DFT results

crystal	symmetry	case	expt.	functional	remark	result
SrCaIr3Rh	R-3m, #166	-	-	HSE06 hybrid DFT	doubtful: it includes the strain energy of another functional's geometry	formation energy from the elements -0.37 eV/atom
beta-acetonitrile (C2H3N)	-	+4.5% axial strain in the [010] direction	unstrained C2H3N (Cmc21): volume 10.74 Å³/atom (206 K, diffraction)	r2SCAN+D3(BJ)	-	volume 9.7 A^3/atom